{"formula": "K4OI2", "sg": "I4/mmm", "xc": "PBE", "average volume per atom [Å³ per atom]": 36}
{"formula": "GeHf₃O₁₆Si₂Sn₂", "sg": "Pmm2", "xc": "PBEsol", "average volume per atom [Å³ per atom]": 11}
{"formula": "YGaO3", "sg": "R-3c", "xc": "revPBE", "average volume per atom [Å³ per atom]": 12}
{"formula": "LiNaS", "sg": "F4̄3m", "xc": "PET-OMAD-S (machine-learned potential)", "average volume per atom [Å³ per atom]": 19}
{"formula": "cubic BaCl2", "sg": "Fm-3m", "experiment": "volume = 32.95 Å³/atom (diffraction)", "xc": "PET-OMAD-S (machine-learned potential)", "average volume per atom [Å³ per atom]": 32}
{"formula": "Al₃NiPt", "sg": "P3m1", "xc": "SevenNet-l3i5 (machine-learned potential)", "average volume per atom [Å³ per atom]": 15}
{"formula": "ordered CdSe₀.₅S₀.₅", "sg": "P4̄m2", "xc": "PBE+D3", "average volume per atom [Å³ per atom]": 27}
{"formula": "galena (lead sulphide)", "sg": "Fm3̄m", "experiment": "volume = 26.15 Å³/atom (diffraction)", "xc": "PBE", "average volume per atom [Å³ per atom]": 28}
{"formula": "Ge₆Pb₂Si₃Sn", "sg": "P31m", "xc": "MACE-MPA-0+D3(BJ) (machine-learned potential)", "average volume per atom [Å³ per atom]": 25}
{"formula": "Ge₂PbSi", "sg": "P3m1", "xc": "PBE", "average volume per atom [Å³ per atom]": 27}
{"formula": "ordered GeS₀.₅Te₀.₅", "sg": "Cm", "xc": "PBEsol", "average volume per atom [Å³ per atom]": 23}
{"formula": "Mg2SiGeO6", "sg": "Cm", "xc": "PBE", "average volume per atom [Å³ per atom]": 11}